HSE06 gives a neutral Au-on-Zn antisite (Au_Zn) in Y2AuZn [P4/mmm] (supercell of 32 atoms) a density of states within about 0.4 eV of the Fermi level of 0.491 states/eV per atom. HSE06 gives P substituting for N (next to 2 Al and 2 Ga) in GaAl2N3 [P31m] (1 in 18) a theoretical widest gap near the Fermi level of 3.737 eV and a theoretical gap between filled and empty levels of 3.737 eV. Experiment gives GaAl2N3 (alloy, P63mc) a band gap of 4.87 eV (film, optical transmittance and reflectance). rVV10 gives vanadium substituting for Hf (10-fold site) in Hf3Te2 [I4/mmm] (substitution level 1/15) a substitution energy of 0.69 eV. PBEsol+DMFT gives the (100) face of SrNi2P2 [I4/mmm] (11.7 Å thick film) a largest lasting moment of a d shell in the paramagnet of 0.070 μB, a largest instantaneous moment of a d shell of 1.005 μB and a mass enhancement of the quasiparticles of 1.205. r2SCAN gives the (010) face of FeBi2HfO6 [P2_1/c] (12.0 Å thick film) an ionization energy of 4.24 eV. PET-OMat-S (machine-learned potential) gives CaAg4P2 [P4_2/mnm] (remark: without LO-TO splitting) a highest zone-center phonon frequency of 296 cm-1. HSE06+D3(BJ) gives As substituting for Te (As_Te) in HfTaSe3Te [P3m1] (substitution level 1/4) a density of states within about 0.4 eV of the Fermi level of 0.290 states/eV per atom. r²SCAN+SOC gives the (010) face of Pt3Cu2In [Cmmm] (6.0 Å thick film) (remark: doubtful: it includes the strain energy of another functional's geometry) a surface energy of 1.49 J/m2. optB88-vdW gives Ir substituting for Ga (Ir_Ga) in hexagonal InGaO3 (substitution level 1/6) (remark: doubtful: the moment doesn't fit the electron count, so bands are partly filled on this k-mesh) a net spin moment of the cell of 1.501 μB and a largest spin moment on one atom of 0.957 μB. HSE06 gives the (101) face of RuAl2 [I4/mmm] (5.9 Å thick film) (remark: doubtful: the k-mesh, or the interpolation on it, may be too coarse) a work function of 4.31 eV. r2SCAN gives Sn substituting for Al (Sn_Al) (site 1 of 4) in InAl4P2As3 [Imm2] (substitution level 1/12) a theoretical widest gap near the Fermi level of 1.392 eV and a theoretical gap between filled and empty levels of 0.000 eV. r2SCAN predicts that the (100) face of Fe5Co4Ge [C2/m] (23.0 Å thick film) has a density of states within about 0.2 eV of the Fermi level of 0.378 states/eV per atom, a spin polarisation near the Fermi level of -22.14 % and a largest spin moment on one atom of 3.176 μB. HSE06 predicts that the (010) face of NbW3Mo [Fmm2] (9.0 Å thick film) has a density of states within about 0.2 eV of the Fermi level of 0.588 states/eV per atom. PBEsol predicts that the (110) face of Sc5SnBi4 [I4/m] (13.2 Å thick film) has a work function of 4.40 eV. r2SCAN gives As substituting for Mo in BaMoO4 [C2/c] (1 in 4) a lattice constant a of 7.900 Å, a lattice constant b of 12.78 Å, a lattice constant c of 5.584 Å, a mean distance from the doped site to its 4 nearest neighbours of 1.703 Å and a change in volume per atom of -0.789 %. RS-DDH gives Sc substituting for Ti in half-Heusler TiRhSb [F-43m] (1 in 8) a theoretical widest gap near the Fermi level of 0.878 eV and a theoretical gap between filled and empty levels of 0.000 eV.